DFT results

BLYP predicts that ScGaN2 in P3m1 (+2% biaxial strain in the (11-20) plane) has an average volume per atom of 14.1 Å³/atom. mBJ predicts that Sn6SiO8 in #186 (remark: doubtful) has an average electron effective mass of 0.41 m0. LDA predicts that SnSi3O8 in #156 has a formation energy of -2.49 eV atom⁻¹. PBEsol gives MnTe in #225 (in the ferromagnetic phase) a lattice constant a of 5.589 Å, a ρ_calc of 6.945 g cm⁻³ and a ⟨d_NN⟩ of 2.795 Å. Experimentally, MnTe (hexagonal, P63/mmc) has a density of 6 g/cm³ (298 K). PBEsol gives TaCrAl10 in P312 an average volume per atom of 15.3 Å³/atom. LDA predicts that FePdAs2Se2 in #4 (at p = 7.5 GPa) has an average volume per atom of 15.9 Å³/atom. PBE gives Mn2CuAuIn8 in #89 a formation energy of 0.00 eV atom⁻¹. BLYP gives tetragonal KNbO3 a calculated direct gap E_g,dir of 2.417 eV. PBE gives 3R-CuScO2 an average volume per atom of 13.1 Å³/atom. As measured, it has a volume of 12.75 Å³/atom (diffraction). PBE+D3(BJ) gives Al2NP in R3m (-0.75% biaxial strain in the (0001) plane) an average volume per atom of 14.7 Å³/atom. LDA predicts that In3Al3N4P2 in #156 (at p = 3 GPa) has a density of states within about 0.4 eV of the Fermi energy of 0.092 states/eV per atom. PBE gives AlCu in R-3m a density of states within about 0.2 eV of the Fermi energy of 0.328 states/eV per atom and a ⟨v_F⟩ of 9.174 10⁵ m/s. PBE gives NbGeC2 in P63mc (at 6 GPa) (remark: doubtful) a DOS at the Fermi level of 0.411 states/eV per atom. HSE06@PBE gives NaLiSbNbS6 in #146 (+4.5% [0001] uniaxial strain) a calculated E_gap of 1.33 eV. PBE gives WSnO4 in #123 ((110) biaxial strain, ε = +2.4%) an average volume per atom of 11.3 Å³/atom. Experimentally, unstrained WSnO4 (Pnna) has a volume of 13.65 Å³/atom (diffraction). PBE gives Lu3Co3Ga8 in #71 an average volume per atom of 16.8 Å³/atom. PET-OMat-S+D3(BJ) (machine-learned potential) predicts that Al2PAs in #160 has an average volume per atom of 21.5 Å³/atom. LDA predicts that VMo3Te2S6 in #6 (-0.8% [100] uniaxial strain) has a density of states within about 0.4 eV of the Fermi energy of 0.374 states/eV per atom, an energy difference ΔE with respect to the unstrained lattice of 0.496 meV atom⁻¹ and a uniaxial stress σ (positive in tension) of -1.332 GPa. PBEsol gives W3Mo2C5 in #8 (+1.5% (100) biaxial strain, out-of-plane dimension fixed) a ⟨d_NN⟩ of 2.193 Å, a distance from molybdenum to the closest atom in its first coordination shell of 2.195 Å and a maximum distance from Mo to its first-shell neighbors of 2.227 Å. PBE+D3(BJ) gives TiSn3S2Se6 in #156 (at p = 3 GPa) a lattice constant a of 3.686 Å, a unit-cell parameter c of 22.58 Å, a ρ_calc of 5.888 g cm⁻³, a ⟨d_NN⟩ of 2.618 Å, a distance from tin to the closest atom in its first coordination shell of 2.583 Å and a maximum distance from Sn to its first-shell neighbors of 2.682 Å. PET-OMAD-S (machine-learned potential) gives B2 MgLa in Pm-3m (-1% biaxial strain in the (001) plane) a lowest zone-center optical phonon frequency (negative if imaginary) of 191.1 cm^-1. PET-OMat-S (machine-learned potential) gives HfZr2MoO8 in #25 a G_H of 88.64 GPa and a modulus of elasticity (Hill average) of 227.0 GPa. PET-OMat-S (machine-learned potential) gives Pd4GeSi in #187 an average volume per atom of 14.9 Å³/atom. RPBE gives anatase TiO2 in #141 ((110) biaxial strain, ε = -3%) an energy difference ΔE with respect to the unstrained lattice of 14.10 meV atom⁻¹ and a mean in-plane stress (negative in compression) of -6.383 GPa. PBE gives ZrGeO4 in P-4m2 an average volume per atom of 11.0 Å³/atom. In the lab, ZrGeO4 (I41/a) shows a volume of 10.41 Å³/atom (diffraction). PBE+D3(BJ) predicts that W3MoS2Se6 in #156 ((0001) biaxial strain, ε = -1.6%) has a strain along the (0001) plane normal of 0.604 %. PBE predicts that Pb2TiSnO6 in #123 has a formation energy of -1.77 eV atom⁻¹. PBE predicts that alpha-LiSiNO (-2.4% [010] uniaxial strain) has an average electron effective mass of 0.49 m0. PBE gives ScGaB2N4 in #111 (-0.8% [110] uniaxial strain) a directional harmonic mean hole mass ⟨1/m_h*⟩⁻¹ of 1.241 m0. r2SCAN gives Al2SbAs in #115 an average electron effective mass of 0.18 m0. revPBE gives MnVS4 in #65 a density of states within about 0.2 eV of the Fermi energy of 0.676 states/eV per atom, a spin polarization ratio near the Fermi energy of -21.30 % and a maximum site-projected spin moment of 1.816 μ_B. MACE-MPA-0 (machine-learned potential) gives IrAg2CuAl2 in #115 a lowest zone-center optical phonon frequency (negative if imaginary) of -42.12 cm^-1.